{"formula": "rocksalt HfN", "sg": "Fm-3m", "case": "(001) plane strained biaxially by +3%", "xc": "optB88-vdW", "density of states within about 0.2 eV of the Fermi energy [states/eV per atom]": 0.319, "mean carrier speed at the Fermi energy [10⁵ m/s]": 10.37, "Drude plasma energy ħω_p averaged over directions [eV]": 8.810, "basal-plane Drude plasma energy ħω_p [eV]": 8.674, "intraband plasma frequency ω_p (E ∥ c) [eV]": 9.075, "directionally averaged resistivity–mean free path product [10⁻¹⁶ Ω m²]": 6.947, "experimental value": "HfN (Fm-3m): plasma energy 7.3 eV (film, 295 K, Drude-Lorentz fit to published optical spectra), plasma energy 8.09 eV (film, 295 K, Drude-Lorentz fit to published optical spectra), plasma energy 8.01 eV (film, 295 K, Drude-Lorentz fit to published optical spectra)"}
{"formula": "TiMoCu₂", "sg": "P-6m2", "xc": "r²SCAN", "density of states within about 0.2 eV of the Fermi energy [states/eV per atom]": 0.903, "Drude plasma energy ħω_p averaged over directions [eV]": 5.264, "basal-plane Drude plasma energy ħω_p [eV]": 5.534, "intraband plasma frequency ω_p (E ∥ c) [eV]": 4.680, "directionally averaged resistivity–mean free path product [10⁻¹⁶ Ω m²]": 7.952, "ab-plane ρ × λ [10⁻¹⁶ Ω m²]": 7.116}
{"formula": "ordered Hf₀.₅Zr₀.₅C", "sg": "P4/nmm", "xc": "r²SCAN", "density of states within about 0.2 eV of the Fermi energy [states/eV per atom]": 0.126}
{"formula": "Heusler LiAg₂Sn", "sg": "Fm-3m", "xc": "LAK", "density of states within about 0.2 eV of the Fermi energy [states/eV per atom]": 0.248, "mean carrier speed at the Fermi energy [10⁵ m/s]": 11.46}
{"formula": "ordered W₀.₂₅Mo₀.₇₅", "sg": "P4/mmm", "xc": "LAK", "remark": "doubtful", "density of states within about 0.2 eV of the Fermi energy [states/eV per atom]": 0.418}
{"formula": "Heusler ScNi₂Ga", "xc": "vdW-DF-cx", "density of states within about 0.2 eV of the Fermi energy [states/eV per atom]": 0.593, "mean carrier speed at the Fermi energy [10⁵ m/s]": 4.749}
{"formula": "TiAl3-type InPd3", "sg": "I4/mmm", "xc": "PBEsol", "density of states within about 0.2 eV of the Fermi energy [states/eV per atom]": 0.425, "mean carrier speed at the Fermi energy [10⁵ m/s]": 6.185, "Drude plasma energy ħω_p averaged over directions [eV]": 5.683, "basal-plane Drude plasma energy ħω_p [eV]": 5.346, "intraband plasma frequency ω_p (E ∥ c) [eV]": 6.304, "directionally averaged resistivity–mean free path product [10⁻¹⁶ Ω m²]": 11.21}
{"formula": "fcc Ca", "xc": "WC", "density of states within about 0.2 eV of the Fermi energy [states/eV per atom]": 1.208, "mean carrier speed at the Fermi energy [10⁵ m/s]": 3.981}